Calculated properties

* NbWCo4 (F-43m, no. 216): PET-OMat-S (machine-learned potential) (remark: without LO-TO splitting) highest optical phonon frequency at Γ 374 cm⁻¹
* HfNbN2 (P-6m2), +1% uniaxial strain along [11-20]: DFT (PBEsol) (remark: without LO-TO splitting) highest optical phonon frequency at Γ 645 cm⁻¹
* wurtzite InP (P63mc, no. 186), under 1.5 GPa pressure: DFT (PBEsol) (remark: without LO-TO splitting) highest optical phonon frequency at Γ 338 cm⁻¹; vs experimental value: InP (zinc blende (B3), F-43m) at ambient pressure: highest zone-centre phonon = 306.9 cm⁻¹ (confocal micro-Raman)
* rocksalt YAs (Fm-3m, no. 225): DFT (PBEsol) (remark: without LO-TO splitting) highest optical phonon frequency at Γ 190 cm⁻¹
* ordered W0.75Mo0.25O3 (P4, no. 75): PET-OMat-S (machine-learned potential) (remark: without LO-TO splitting) highest optical phonon frequency at Γ 1005 cm⁻¹
* fluorite-type CoSi2 (Fm-3m), at 3 GPa: PET-OMat-S (machine-learned potential) (remark: without LO-TO splitting) highest optical phonon frequency at Γ 351 cm⁻¹
* LiRh (P-6m2, no. 187): DFT (LDA) (remark: without LO-TO splitting) highest optical phonon frequency at Γ 464 cm⁻¹
* ZnBi2SnO6 (R3, no. 146): SevenNet-0 (machine-learned potential) (remark: without LO-TO splitting) highest optical phonon frequency at Γ 584 cm⁻¹
* ordered AlSe0.5S0.5, 2D sheet: MACE-MPA-0 (machine-learned potential) (remark: without LO-TO splitting) highest optical phonon frequency at Γ 423 cm⁻¹
* BaSi2 (P6/mmm, no. 191), under 2 GPa pressure: r²SCAN+D3(BJ) (remark: without LO-TO splitting) highest optical phonon frequency at Γ 456 cm⁻¹; vs experimental value: BaSi2 (orthorhombic, Pnma): highest zone-centre phonon = 486 cm⁻¹ (film, Raman microscopy)
* Ga2Al2As3Sb (Pm, no. 6): MACE-MPA-0 (machine-learned potential) (remark: without LO-TO splitting) highest optical phonon frequency at Γ 329 cm⁻¹
* ordered Hf0.25Zr0.75Si (Pm, no. 6): PET-OMAD-S (machine-learned potential) (remark: without LO-TO splitting) highest optical phonon frequency at Γ 395 cm⁻¹
* WSSe (P-3m1, no. 164), biaxial ε_∥ = +3%, (0001) plane: PBE+D3(BJ) (remark: without LO-TO splitting) highest optical phonon frequency at Γ 408 cm⁻¹; vs experimental value: WSSe (P3m1): highest zone-centre phonon = 422 cm⁻¹ (film, 1 layer, 10 K, Raman)
* HfZrC2 (P4/mmm), -2.4% uniaxial strain along [001]: PET-MAD-S 1.6 (machine-learned potential) (remark: without LO-TO splitting) highest optical phonon frequency at Γ 582 cm⁻¹
* TiWO5 (I4mm): MACE-MPA-0 (machine-learned potential) (remark: without LO-TO splitting) highest optical phonon frequency at Γ 919 cm⁻¹
* FeAsS (P21/c, no. 14), biaxial ε_∥ = -1.5%, (100) plane: DFT (PBE) (remark: doubtful; without LO-TO splitting) highest optical phonon frequency at Γ 467 cm⁻¹
* Nb3VC2 (P3m1, no. 156), +1.5% shear, axes [1-100] and [11-20]: DFT (PBE) (remark: without LO-TO splitting) highest optical phonon frequency at Γ 641 cm⁻¹
* low quartz (SiO2), biaxial ε_∥ = -2%, (0001) plane: non-SCC DFTB (tight binding) (remark: without LO-TO splitting) highest optical phonon frequency at Γ 1170 cm⁻¹; vs experimental value: unstrained SiO2 (P3221): highest zone-centre phonon = 1157 cm⁻¹ (1.5 K, infrared reflectivity fit)
* Sr4WFe3O12 (P4/mmm, no. 123): MACE-MPA-0 (machine-learned potential) (remark: without LO-TO splitting) highest optical phonon frequency at Γ 818 cm⁻¹
* Ta2MoLi (Fm-3m, no. 225), lattice parameters set to Ta2MoZn values: DFT (PBE) (remark: without LO-TO splitting) highest optical phonon frequency at Γ 446 cm⁻¹
* FeCo2Ni (Cmmm, no. 65): DFT (PBE) (remark: without LO-TO splitting) highest optical phonon frequency at Γ 283 cm⁻¹
* B2AlAsSb2 (P3m1): PET-OMat-S (machine-learned potential) (remark: without LO-TO splitting) highest optical phonon frequency at Γ 598 cm⁻¹
* Bi2FeAlO6 (R3, no. 146): PET-OMat-S (machine-learned potential) (remark: not the ground state; without LO-TO splitting) highest optical phonon frequency at Γ 665 cm⁻¹
* Mg2AsI (R3m, no. 160): MACE-MPA-0 (machine-learned potential) (remark: without LO-TO splitting) highest optical phonon frequency at Γ 328 cm⁻¹